rev-vdW-DF2 gives CaZrPt2Al (I-4m2, no. 119) a density of states within about 0.2 eV of the Fermi level of 0.775 states/eV per atom.

HSE06 predicts that strontium hexafluoroplumbate(IV) (R-3m, no. 166) (fixed SrGeF6 cell) (remark: without LO-TO splitting) has a highest zone-center phonon of 661 cm-1.

rVV10 predicts that PtI2Br2 (P2/m) has a lowest optical phonon at the zone centre (negative if imaginary) of 42.12 cm⁻¹.

PBEsol gives plumbic oxide (I4/m, no. 87) (-1.5% [110] uniaxial strain) a theoretical smallest direct gap of 0.558 eV.

HSE06 predicts that Ni2B (I4/mcm) has a density of states within about 0.2 eV of the Fermi level of 0.373 states/eV per atom.

PET-MAD-S 1.6 (machine-learned potential) predicts that 10H-carborundum (P3m1, no. 156) (under an applied pressure of 4 GPa) has a volume of 10.2 Å³/atom. Measurements on SiC (P3m1) at ambient pressure find a volume of 10.34 Å³/atom (diffraction).

r²SCAN gives tellurium (P3121, no. 152) (under an applied pressure of 2 GPa) a lattice constant a of 4.368 Å, a lattice constant c of 5.953 Å, a density of 6.463 g/cm³, a mean distance to the nearest neighbour of 2.864 Å, a shortest distance from Te to its first shell of neighbours of 2.864 Å and a longest distance from Te to its first shell of neighbours of 2.864 Å. In the lab, Te (hexagonal (trigonal symmetry), P3121) at ambient pressure shows a density of 6.24 g/cm³ (298 K). In the lab, Te (hexagonal, P3121) at ambient pressure shows a = 4.457, c = 5.927 Å.

OFR2 gives Ni5Al3 (Cmmm, no. 65) ((010) plane strained biaxially by +2%) a volume of 11.5 Å³/atom.

PBEsol gives Cu2Ni (Cmcm, no. 63) a volume of 11.0 Å³/atom.

r²SCAN predicts that Mg3ZnO4 (P4/mmm, no. 123) has a volume of 9.4 Å³/atom.

LDA predicts that NaTaN2 (R-3m, no. 166) has a volume of 11.4 Å³/atom.

DD-PBE0 predicts that InGa3Al4N8 (P3m1, no. 156) has a theoretical band gap of 2.87 eV.

HSE06 predicts that cubic perovskite SrFeO3 (Pm-3m) (+1.5% uniaxial strain along [001]) has a lowest optical phonon at the zone centre (negative if imaginary) of 156.7 cm⁻¹.

PBEsol gives BeCuAlSe3 (Cm, no. 8) a theoretical smallest direct gap of 1.267 eV.

r²SCAN gives HfRuCoAl (F-43m, no. 216) a formation energy of -0.72 eV/atom.

LDA gives NiCu (Pm-3m, no. 221) a formation energy of 0.08 eV/atom.

PET-OMAD-S (machine-learned potential) predicts that Cs2BaCaZnSe4 (Cm, no. 8) ((010) plane strained biaxially by +2%) has an energy relative to the unstrained cell of 2.327 meV/atom and a mean in-plane stress, positive in tension of 0.510 GPa.

HISS+SOC gives Rh4AgLi (Pmmm, no. 47) (sheared by +1.2% between the [010] and [001] axes) a theoretical band gap of 0.00 eV.

HSE06 predicts that Mg3Mn3Se4Te2 (P3m1, no. 156) ((0001) plane strained biaxially by +2%) (remark: not the ground state) has a volume of 29.2 Å³/atom.

PET-OMAD-S (machine-learned potential) gives InAuSb2 (P3m1, no. 156) a formation energy of 0.12 eV/atom.

r2SCAN+D3(BJ) gives C2H6Zn (P21/c) (at 2 GPa) a lowest optical phonon at the zone centre (negative if imaginary) of 65.48 cm⁻¹.

r²SCAN predicts that LaPd4Zn (Cmmm, no. 65) ((100) plane strained biaxially by -4.5%) has a volume of 17.4 Å³/atom.

WC predicts that MgPd3Cu2 (P-3m1, no. 164) has a theoretical band gap of 0.00 eV.

r²SCAN predicts that Nb3Sb (Pm-3n) has a density of states within about 0.4 eV of the Fermi level of 0.670 states/eV per atom, a shear modulus (Hill average) of 88.72 GPa, a Young's modulus (Hill average) of 228.9 GPa, an elastic constant C11 of 334.6 GPa, an elastic constant C12 of 105.4 GPa and an elastic constant C44 of 74.70 GPa.

HISS gives Ta4Nb5 (P-3m1, no. 164) a density of states within about 0.2 eV of the Fermi level of 1.185 states/eV per atom.

r2SCAN+D3(BJ)-ATM predicts that cubic spinel cadmium indium oxide ((110) plane strained biaxially by +2%) has a mean electronic relative permittivity of 4.458 and a long-wavelength refractive index (mean over directions) of 2.111.

PET-OMat-S (machine-learned potential) predicts that Ru2Ni (P-3m1, no. 164) has an elastic constant C44 of 108.7 GPa, a Poisson's ratio (Hill average) of 0.280, a longitudinal speed of sound in a polycrystal of 6.123 km/s, a transverse speed of sound in a polycrystal of 3.384 km/s and an elastic Debye temperature of 477.4 K.

DD-RSH-CAM predicts that Ba4CdTe5 (I4/mmm) has a theoretical smallest direct gap of 1.829 eV.

r2SCAN+rVV10 predicts that Sc3In2AlN6 (P-3m1) has a formation energy of -1.31 eV/atom.

PET-OMat-S (machine-learned potential) predicts that SnSi3 (Pmmn, no. 59) (-1.5% [010] uniaxial strain) has a volume of 23.6 Å³/atom.

r2SCAN+D3(BJ)-ATM predicts that ScPd4InGa2 (P4/mmm, no. 123) has a density of states within about 0.2 eV of the Fermi level of 0.423 states/eV per atom.

PET-OMat-S (machine-learned potential) gives La2AsTe (R-3m, no. 166) a lowest optical phonon at the zone centre (negative if imaginary) of 95.17 cm⁻¹.